Calculated properties

When PbTiO3 (P4mm) is measured, the volume is 12.67 Å³/atom (158 K, diffraction). When lead titanate (Amm2) is calculated with PET-OMat-S (machine-learned potential), the cell volume per atom is 13.0 Å^3/atom. When PdNi2Ge4 (R-3m) is calculated with optB88-vdW (remark: doubtful: it includes the strain energy of another functional's geometry), the formation energy per atom is -0.15 eV/atom. Experimentally, Nb2N (phase not stated) has a formation enthalpy of -59.9 kcal/mol (298 K). When diniobium nitride (P4₂/mnm) is calculated with MACE-MPA-0 (machine-learned potential), the formation energy per atom is -0.82 eV/atom. We ran MACE-MPA-0 (machine-learned potential) on Ti₃Ru₂Mg₃ (P6̄2m) and found that its elastic stiffness c44 is 38.04 GPa, its Poisson's ratio ν_H in the Hill approximation is 0.303, its longitudinal sound velocity v_l (polycrystalline) is 5.547 km s⁻¹, its S-wave velocity of the polycrystalline material is 2.947 km s⁻¹ and its θ_D from elastic constants is 379.1 K.